Computed values

| compound | space group | case | method | remark | volume per atom [A^3/atom] | expt. |
|---|---|---|---|---|---|---|
| Co$_{2}$AgCuAl$_{6}$ | #156 | - | r2SCAN meta-GGA | - | 14.6 | - |
| A15 Mo$_{3}$Al | - | - | DFT-LDA | - | 14.7 | - |
| CrCo$_{3}$ | #221 | - | MEAM (force field) | - | 11.1 | - |
| YSc4AlN6 | P2/m | - | DFT (PBEsol) | - | 11.3 | - |
| hexagonal WC | P-6m2 | +1.5% uniaxial strain along [11-20] | PET-OMat-S (machine-learned potential) | - | 10.7 | unstrained WC (P-6m2): volume = 10.38 Å³/atom (diffraction) |
| AlW3 | Immm | - | MACE-MPA-0 (machine-learned potential) | - | 15.7 | - |
| NaHoS$_{2}$ | #166 | - | DFT (PBEsol) | not the ground state | 21.9 | volume = 22.39 Å³/atom (293 K, diffraction) |
| YClAt$_{2}$ | #160 | - | PET-MAD-S 1.6+D3(BJ) (machine-learned potential) | - | 36.6 | - |
| ScTa$_{6}$Nb$_{2}$ | #164 | uniaxial [11-20] strain of -2% | DFT (PBEsol) | - | 18.0 | - |
| W (wolfram) | #227 | +2.25% isotropic strain within the (001) plane | GFN1-xTB (tight binding) | - | 18.6 | unstrained W (Im-3m): volume = 15.85 Å³/atom (298 K, diffraction) |
| Ca$_{2}$RuCoSn$_{4}$ | #38 | +0.5% isotropic strain within the (001) plane | r2SCAN meta-GGA | - | 21.8 | - |
| IrAl | #198 | - | DFT (PBEsol) | - | 13.9 | - |
| BiTe$_{2}$Br$_{4}$ | #2 | - | DFT-LDA | - | 33.3 | - |
| C4Cl4S3 | P-1 | - | r2SCAN+D3(BJ) | - | 20.7 | volume = 21.18 Å³/atom (180 K, diffraction) |
| Ba2SrWO6 | C2/m | - | DFT (PBEsol) | - | 15.6 | - |
| CoAgInSb | Pmn21 | - | DFT (PBEsol) | - | 18.8 | - |